Simulation summary

ye'elimite (calcium sulfoaluminate) (I-43m, #217) | DFT (r2SCAN) | mean atomic volume 13.9 A^3/atom [experiment: Ca4Al6O12(SO4) (I23): volume 14.37 Å³/atom (diffraction)]
pseudo-hollandite RbCr₅Se₈ | DFT (r2SCAN) | mean atomic volume 22.1 A^3/atom
orthorhombic Al1 In1 O5 Sr2 (Cmc2₁, #36) | DFT (r2SCAN) | mean atomic volume 13.8 A^3/atom
cubic Co1 Ni1 Ti4 (F-43m, #216) | DFT (r2SCAN) | mean atomic volume 14.7 A^3/atom
Rb2KNpSe4 (P2/m) | r²SCAN+rVV10 | mean atomic volume 33.2 A^3/atom
Y2Ti4Ga3N3 (C2/c) | DFT (r2SCAN) | mean atomic volume 14.5 A^3/atom
orthorhombic Ca5 La1 Pd6 (Cmmm, #65) | DFT (r2SCAN) | mean atomic volume 22.2 A^3/atom
LaPd3Au2 (P6/mmm) | DFT (r2SCAN) | mean atomic volume 19.5 A^3/atom
rhombohedral Al1 C2 K1 O6 (R-3, #148) | DFT (r2SCAN) | mean atomic volume 11.4 A^3/atom
hexagonal Mg1 N3 Ta2 (P6₃/mcm, #193) | DFT (r2SCAN) | mean atomic volume 10.2 A^3/atom
trigonal ordered Na₁.₅Li₀.₅ZnH₄ (P-3m1, #164) | DFT (r2SCAN) | mean atomic volume 11.3 A^3/atom
triclinic Al1 H2 K1 Mg3 O12 Si3 (P1, #1) | DFT (r2SCAN) | mean atomic volume 11.3 A^3/atom
rhombohedral Cu1 Pt2 Si4 (R-3m, #166) | DFT (r2SCAN) | mean atomic volume 15.5 A^3/atom
tetragonal Ni1 Ti1 Zr2 (P4mm, #99) | DFT (r2SCAN) | mean atomic volume 18.1 A^3/atom
orthorhombic Ag1 Dy1 S4 Zr1 (Imma, #74) | DFT (r2SCAN) | mean atomic volume 23.6 A^3/atom
tetragonal ordered SrPd₂In₁.₅Ga₀.₅ (P-4m2, #115) | DFT (r2SCAN) | mean atomic volume 22.7 A^3/atom
monoclinic Bi1 Ga1 O6 Sr2 (P2₁/c, #14) | DFT (r2SCAN) | mean atomic volume 13.0 A^3/atom
CuOsF6 (P-31c) | r²SCAN+U | mean atomic volume 12.9 A^3/atom
monoclinic Cr1 Cu1 O6 Ru1 (Cc, #9) | r²SCAN+U | mean atomic volume 10.3 A^3/atom
FrCm(SO4)2 (P-3) | DFT (r2SCAN) | mean atomic volume 18.9 A^3/atom
K2SiSeS2 (C2/m) | r²SCAN+rVV10 | mean atomic volume 27.9 A^3/atom
orthorhombic Mn1 Se5 Sr2 Zr1 (Cmc2₁, #36) | r²SCAN+rVV10 | mean atomic volume 25.9 A^3/atom
tetragonal Co1 La1 Mn1 Si2 (I-4m2, #119) | DFT (r2SCAN) | mean atomic volume 17.2 A^3/atom
trigonal Ca1 Cl9 Rb3 Sr2 (P-3m1, #164) | r²SCAN+rVV10 | mean atomic volume 33.5 A^3/atom
triclinic C₉H₂₃N₃Si (P-1, #2) | r²SCAN+rVV10 | mean atomic volume 8.2 A^3/atom
tetragonal Al5 Mn2 V1 (I4/mmm, #139) | DFT (r2SCAN) | mean atomic volume 14.0 A^3/atom
tetragonal Au4 Ba1 Sr2 (I-42d, #122) | DFT (r2SCAN) | mean atomic volume 29.7 A^3/atom
Sc6CuAl5 (Cmmm) | DFT (r2SCAN) | mean atomic volume 18.9 A^3/atom
Fe2Si3 (P-3m1) | DFT (r2SCAN) | mean atomic volume 11.6 A^3/atom
tetragonal B1 Ni2 Rh4 Sn2 (I4/mmm, #139) | DFT (r2SCAN) | mean atomic volume 13.6 A^3/atom
trigonal Mn1 O6 Sn1 Te1 (P-31c, #163) | r²SCAN+U | mean atomic volume 12.2 A^3/atom
monoclinic C₆H₆N₂O₂ (P2₁/c, #14) | r²SCAN+rVV10 | mean atomic volume 8.9 A^3/atom [experiment: volume 8.98 Å³/atom (100 K, diffraction)]